Simulation summary

Compound & Symmetry & Case & Method & Remark & Result & expt. \\
\hline
NaAg₄Bi₂ & R3̄m & - & PBEsol & - & mean atomic volume 22.7 Å3/atom & - \\
CsCl-type RhIn & Pm3̄m & - & r²SCAN & - & average DOS within approximately ±0.2 eV of the Fermi level 0.525 states/eV per atom; average v_F 4.017 10⁵ m/s; melting point 1739 K & - \\
Ga3Al2N2Sb3 & Imm2 & - & PBE+D3 & without LO-TO splitting & highest optical phonon frequency at Γ 681 cm⁻¹ & - \\
ZnO & - & sheet & LDA & - & electron affinity (EA) 3.68 eV & - \\
LiCoF₄ & P2₁/c & under uniaxial strain of -1% in the [010] direction & SevenNet-l3i5 (machine-learned potential) & - & ΔE vs. the undeformed cell 0.106 meV/atom; stress along the uniaxial loading direction (positive for tension) -0.298 GPa & - \\
NiS & Fm-3m & - & PBE & - & average DOS within approximately ±0.4 eV of the Fermi level 0.674 states/eV per atom; largest single-site spin moment (m_max) 0.358 μ_B & NiS (NiAs type, P63/mmc): ordered moment 1.66 μB (for Ni, 4.2 K, neutron diffraction) \\
W₃MoS₆Te₂ & Pm & (001) biaxial strain, ε = -0.75% & r²SCAN+D3(BJ) & - & CBM effective mass 0.62 mₑ & - \\
ReO3-type scandium trifluoride & - & - & GW (G₀W₀@PBE) & - & calculated band gap 10.92 eV & - \\
MgAl & R3̄m & under uniaxial strain of +1.5% in the [11̄00] direction & PBE+D3(BJ) & - & calculated band gap 0.00 eV & unstrained MgAl (phase not stated): band gap 0 eV (metallic, no gap) \\
CuZn₃Sn₂ & Pmm2 & - & PBEsol & - & a 2.902 angstrom; cell parameter along the b axis 6.255 angstrom; c-axis length 6.160 angstrom; theoretical density 7.381 g cm⁻³; mean nearest-neighbour (NN) spacing 2.575 angstrom; shortest Cu–X distance (X in the first shell) 2.430 angstrom & - \\
Ge3Si5 & Cmm2 & - & PBE & - & calculated E_g (direct) 0.428 eV & - \\
HgGeTe₂ & - & free-standing 2D crystal & HSE06 & - & calculated E_g (direct) 0.335 eV & - \\
BaSrFeBiO₆ & F4̄3m & at 8 gigapascals & PBEsol & not the ground state & a 8.032 angstrom; theoretical density 7.509 g cm⁻³; mean nearest-neighbour (NN) spacing 2.077 angstrom; shortest Sr–X distance (X in the first shell) 2.844 angstrom; first-shell Sr bond distance (max.) 2.844 angstrom; volume strain ε_V -5.303 % & - \\
CoNi3Si8 & Cmmm & +1% biaxial strain in the (001) plane, other dimensions held & GFN1-xTB (tight binding) & - & ΔE vs. the undeformed cell 2.059 meV/atom; ⟨σ_∥⟩ (tension positive) 2.236 GPa & - \\
ScCr₄Sb₂ & P4₂nm & - & PBE & - & magnetic moment per atom 0.00 μ_B/atom & - \\
Ni₂GaAl & P4/mmm & - & PBE & - & a 4.091 angstrom; c-axis length 2.928 angstrom; theoretical density 7.254 g cm⁻³; mean nearest-neighbour (NN) spacing 2.515 angstrom & - \\
TaTe₄ (tantalum tetratelluride) & P4/mcc & (001) biaxial strain, ε = -2.4% & PBEsol & doubtful & wavenumber of the lowest-lying optical phonon at the Brillouin zone centre (negative if imaginary) -90.70 cm⁻¹ & - \\
ScGdCuO4 & Cmcm & - & PBEsol & - & formation energy -2.66 eV atom⁻¹ & - \\
tetragonal NaNbO3 & P4/mbm & - & HSE06@PBE & - & calculated E_g (direct) 3.806 eV & NaNbO3 (Pbcm): smallest direct gap 4.45 eV (295 K, spectroscopic ellipsometry) \\
Ba2FeMoSe6 & I4/m & at 3 GPa & PBEsol & doubtful & volume strain ε_V -5.016 % & - \\
nevskite (bismuth monoselenide) & P3̄m1 & - & PBE+D3(BJ) & - & a 4.219 angstrom; c-axis length 22.70 angstrom; theoretical density 8.201 g cm⁻³; mean nearest-neighbour (NN) spacing 2.935 angstrom; shortest interatomic distance involving Bi 2.872 angstrom & a = 4.179, c = 23.028 Å (powder X-ray diffraction), density 8.31 g/cm³ (nevskite) \\
TiSi₂O₆ & C222 & - & r²SCAN & - & calculated band gap 4.70 eV & - \\
Sn₃P₄ & P6₃/m & - & PBE & - & mean atomic volume 30.3 Å3/atom & - \\
TaPdSi₄ & F222 & at 20 gigapascals & PBE & - & average DOS within approximately ±0.2 eV of the Fermi level 0.571 states/eV per atom & - \\
Sb₄Se₃S₃ & Pmn2₁ & - & LDA & - & CBM effective mass 0.48 mₑ & - \\
SnPtS₄ & - & free-standing 2D crystal & HSE06@PBE & - & IP 6.68 eV & - \\
YGa₂AlO₆ & R3 & - & r²SCAN & - & CBM effective mass 0.36 mₑ & - \\
Pt₃Pd₄NiSi₈ & Pm & at 6 gigapascals & LDA & - & first-shell Ni bond distance (max.) 2.441 angstrom; volume strain ε_V -2.883 % & - \\
Cd₄SbB₃O₁₀ & Cm & - & PBE+D4 & doubtful: it includes the strain energy of another functional's geometry & formation energy -1.73 eV atom⁻¹ & - \\
Cs₂HgSe & Fm3̄m & - & PBE+D3(BJ) & without LO-TO splitting & highest optical phonon frequency at Γ 78 cm⁻¹ & - \\
Ga₅P₃As₂ & I4̄m2 & - & PBE & - & mean atomic volume 22.0 Å3/atom & - \\
Pd₂Au₃Cd₂Si₃ & P2/m & - & PBE & doubtful: it includes the strain energy of another functional's geometry & formation energy -0.12 eV atom⁻¹ & - \\